When Na2B4O7 (P-1) is measured, the volume is 10.13 Å³/atom (diffraction).
Q: What does DFT (PBE) give for alpha-Na2B4O7 (P-1)?
A: The atomic volume is 11.9 A^3/atom.

As measured, V5Ge3 (P63/mcm) has a volume of 14.23 Å³/atom (diffraction).
Task: estimate the HSE06 hybrid DFT result for V5Ge3 (I4/mcm).
Answer: atomic volume 14.3 A^3/atom

When KCl (Fm-3m) is measured, the band gap is 8.4 eV (rocksalt).
Task: estimate the r²SCANh result for rock-salt KCl (Fm-3m).
Answer: calculated VBM–CBM gap 6.52 eV

Experimentally, CsH2PO4 (P21/m) has a volume of 14.67 Å³/atom (diffraction).
Q: What does BLYP give for CDP (CsH2PO4) (P2_1/m)?
A: The atomic volume is 16.2 A^3/atom.

Measurements on TiAl3 (I4/mmm) find a = 3.848 Å (tetragonal).
Q: What does revPBE give for D022 titanium trialuminide?
A: The unit cell dimension a is 3.867 angstrom and the c-axis length is 8.663 angstrom.

Q: What does SCAN give for zirconium tin carbide MAX phase?
A: The atomic volume is 17.9 A^3/atom.

In experiments on YPO4 (I41/amd), the optical gap is 8.55 eV (powder, 7 K, exciton peak in VUV luminescence excitation spectrum).
Q: What does PBE0 give for zircon-type yttrium orthophosphate?
A: The calculated direct gap E_g^dir is 8.82 eV.

Task: estimate the r²SCAN+D4 result for strontium lithium nitridoaluminate (LiSrAl3N4) (P-1).
Answer: atomic volume 11.4 A^3/atom

Q: What does MS2 give for A15 IrTi3?
A: The net magnetic moment μ is 0.06 μB per atom.

When Ru (P63/mmc) is measured, the cohesive energy is 6.74 eV per atom (hexagonal).
Q: What does r2SCAN meta-GGA give for hcp Ru (P63/mmc)?
A: The cohesion energy is 6.30 eV atom⁻¹.

As measured, SbSI (phase not stated) has a static permittivity of 2200 (273 K).
Q: What does DFT (PBE) give for paraelectric antimony sulfide iodide (Pnma)?
A: The static ε_r is 88.3.

In experiments on InF3 (R-3c), the volume is 15.19 Å³/atom (diffraction).
Task: estimate the MACE-MPA-0 (a learned potential that was trained on PBE), at its own relaxed structure and not DFT's result for indium(III) fluoride (InF3) (R-3c).
Answer: atomic volume 16.3 A^3/atom

Q: What does B3LYP give for Ga2BaGe2O8 (P2_1/c)?
A: The unit cell dimension a is 8.878 angstrom, the cell parameter along the b axis is 10.056 angstrom, the c-axis length is 9.520 angstrom and the β is 90.38 degrees.

In experiments on Cs2AgBiCl6 (Fm-3m), a = 10.777 Å (double perovskite).
Task: estimate the DFT (PBEsol) result for cesium silver bismuth chloride double perovskite.
Answer: unit cell dimension a 10.678 angstrom

Task: estimate the DFT-LDA result for L21 GaVNi2.
Answer: net magnetic moment μ 0.00 μB per atom

Q: What does DFT (PBE) give for double perovskite barium yttrium tantalate (Fm-3m)?
A: The formation energy from the elements is -3.17 eV atom⁻¹.